First-principles data

1. Hf5Ru4In (P4/mmm), (110) surface, 9.0 Å film: GGA-PBEsol workfunction 4.38 eV
2. Al₂VTi₃N₂(11-20) slab (P3m1, no. 156), thickness t = 7.3 Å: MS1 (remark: doubtful: it includes the strain energy of another functional's geometry) surface energy γ 2.33 J/m²
3. Zn₂YBaGe₂ (P6₃/mmc, no. 194), Cu_Zn center, substitution level 1/12: HSE (remark: doubtful: the cells may be in different spin or electronic states, so their differences needn't come from the stated change) average DOS within approximately ±0.4 eV of the Fermi level 0.335 states/eV per atom, spin polarization around the Fermi energy 24.05 %, cell spin magnetic moment 3.668 Bohr magnetons, maximum atom-resolved spin moment 0.180 Bohr magnetons
4. Al₃Ga₂N₅(100) slab (C2/m, no. 12), thickness t = 9.8 Å: HSEsol theoretical bandgap 2.96 eV [experiment: Al0.6Ga0.4N (alloy, wurtzite, P63mc): band gap 4.72 eV (film, 295 K, optical transmission)]